{"compound": "Ni3V2(001) slab", "space_group": "Cmcm", "system": "film 4.1 angstroms in thickness", "method": "MEAM (force field)", "surface energy [J/m²]": 2.03}
{"compound": "Mn2Fe", "space_group": "C2/m", "method": "SevenNet-0 (machine-learned potential)", "bulk modulus [GPa]": 288}
{"compound": "AlGaNP", "space_group": "Cm", "system": "P-site Te (Te_{P}) (site 2 of 3), substituted fraction x = 1/9", "method": "r²SCAN", "lattice constant a [Å]": 13.23, "lattice constant b [Å]": 3.531, "lattice constant c [Å]": 8.292, "mean distance from the doped site to its 4 nearest neighbours [Å]": 2.550, "change in volume per atom [%]": 2.821}
{"compound": "AlAg5", "space_group": "Cmmm", "system": "neutral vacancy on the Ag sublattice (V_{Ag}) (site 1 of 3), 36-atom supercell, Ag-rich conditions", "method": "MACE-MPA-0 (machine-learned potential)", "defect formation energy [eV]": 0.61}
{"compound": "Cu5Au2Pd4", "space_group": "C2/m", "method": "HSE", "calculated band gap [eV]": 0.00}
{"compound": "Ni3Fr2S4(110) slab", "space_group": "Fmmm", "system": "film 5.1 angstroms in thickness", "method": "HISS", "electron affinity [eV]": 2.78}
{"compound": "Al2BaGe2(100) slab", "space_group": "I4/mmm", "system": "film 8.5 angstroms in thickness", "method": "HSE", "work function [eV]": 3.83}
{"compound": "zirconium disulfide", "space_group": "R-3m", "system": "2D slab, 5L", "experiment": "ZrS2 (P-3m1): ionisation energy = 6.9 eV (single crystal, (001) face, photoemission threshold)", "method": "HISS", "ionization potential [eV]": 7.51}
{"compound": "AuPt", "space_group": "P6_3/mmc", "method": "DFT-LDA", "density of states within about 0.4 eV of the Fermi level [states/eV per atom]": 0.746}
{"compound": "Ga2Mg2S5", "space_group": "P-3m1", "method": "rVV10", "hole mass (harmonic mean over directions) [m_e]": 0.752}
{"compound": "LaYInGa", "space_group": "P4mm", "system": "(110) surface, 13.0 Å film", "method": "HSE", "calculated band gap [eV]": 0.00}
{"compound": "Mn3ZnF8", "space_group": "C222", "system": "neutral F vacancy (site 1 of 3), 36-atom cell", "method": "r²SCAN", "remark": "not the ground state", "calculated gap between filled and empty levels [eV]": 1.116}
{"compound": "Ir3Ga2Al", "space_group": "P4/mmm", "system": "Si substituting for Ga, 1 in 8", "method": "r²SCAN", "remark": "doubtful: the average over energy may be far from the value at the Fermi level itself, and can even change the other way", "density of states within about 0.4 eV of the Fermi level [states/eV per atom]": 0.262}
{"compound": "ZrNa2Se3", "space_group": "C2/m", "method": "GGA-PBEsol", "energy of formation [eV per atom]": -1.30}
{"compound": "YMg5(101) slab", "space_group": "P4/mmm", "system": "film 10.0 angstroms in thickness", "method": "TM", "density of states within about 0.2 eV of the Fermi level [states/eV per atom]": 0.810}
{"compound": "PdRb2H2(001) slab", "space_group": "I4/mmm", "system": "film 6.3 angstroms in thickness", "method": "r²SCAN", "ionization potential [eV]": 1.84}
{"compound": "ZnCu2SiO4", "space_group": "C2/m", "method": "HSE", "calculated band gap [eV]": 2.61}
{"compound": "Mn4CrW", "space_group": "F-43m", "system": "neutral antisite Cr on the W sublattice (Cr_{W}), 24-site supercell, all Δμ = 0 relative to the elemental phases", "method": "GGA-PBEsol", "remark": "doubtful: the cells may differ in a second way, such as a distortion that only some of them made, so their differences needn't come from the stated change", "defect formation energy [eV]": 0.65}
{"compound": "SnAuPd6", "space_group": "P-6m2", "method": "DFT-LDA", "density of states within about 0.4 eV of the Fermi level [states/eV per atom]": 0.990}
{"compound": "TiZrHf2S8", "space_group": "Pm", "system": "2D slab, 1L", "method": "r2SCAN+D3(BJ)", "calculated band gap [eV]": 0.97}
{"compound": "Zn3LaN3", "space_group": "P6_3/mmc", "system": "Zn-site Ga (Ga_{Zn}) (4-fold site), substituted fraction x = 1/18", "method": "GGA-PBEsol", "substitution energy [eV]": 0.16}
{"compound": "LiNbO2", "space_group": "R3m", "system": "Mo substituting for Nb, 1 in 13", "method": "DFT-LDA", "net spin moment of the cell [μB]": 0.989, "largest spin moment on one atom [μB]": 0.251}
{"compound": "GaTi6N(11-20) slab", "space_group": "R-3", "system": "film 11.5 angstroms in thickness", "method": "DFT-LDA", "density of states within about 0.2 eV of the Fermi level [states/eV per atom]": 1.263}
{"compound": "Zr3Hf3C2P2", "space_group": "Cm", "method": "HSEsol", "density of states within about 0.4 eV of the Fermi level [states/eV per atom]": 0.314}
{"compound": "CoLuH3(100) slab", "space_group": "Cmcm", "system": "film 5.3 angstroms in thickness", "method": "GGA-PBEsol", "work function [eV]": 3.49}
{"compound": "Al3B2P4As", "space_group": "Cm", "system": "(010) surface, 5.3 Å film", "method": "HISS+SOC", "calculated smallest direct gap [eV]": 0.938}
{"compound": "MgCd2S3", "space_group": "Cmc21", "system": "(100) surface, 18.4 Å film", "method": "r2SCAN+D3(BJ)", "surface energy [J/m²]": 0.59}
{"compound": "PdV(001) slab", "space_group": "P4/nmm", "system": "film 17.8 angstroms in thickness", "method": "GGA-PBEsol", "density of states within about 0.2 eV of the Fermi level [states/eV per atom]": 1.238}
{"compound": "Zr4Mg3(101) slab", "space_group": "I4/mmm", "system": "film 9.1 angstroms in thickness", "method": "GGA-PBEsol", "work function [eV]": 3.48}
{"compound": "W3V3Nb2", "space_group": "Cmmm", "method": "PBEsol+DMFT", "largest lasting moment of a d shell in the paramagnet [μB]": 0.369, "largest instantaneous moment of a d shell [μB]": 1.887, "mass enhancement of the quasiparticles": 1.222}
{"compound": "Ni2WTiSi2", "space_group": "P2_1/m", "method": "GGA-PBEsol", "density of states within about 0.4 eV of the Fermi level [states/eV per atom]": 0.621, "shear modulus (Hill average) [GPa]": 104.6, "Young's modulus (Hill average) [GPa]": 271.4, "Poisson's ratio (Hill average)": 0.298, "longitudinal speed of sound in a polycrystal [km/s]": 6.388, "transverse speed of sound in a polycrystal [km/s]": 3.428}
{"compound": "AlGa6InSb8", "space_group": "P1", "system": "neutral vacancy on the Ga sublattice (V_{Ga}) (site 1 of 6), 32-site supercell", "method": "HSE", "calculated widest gap near the Fermi level [eV]": 0.238, "calculated gap between filled and empty levels [eV]": 0.000}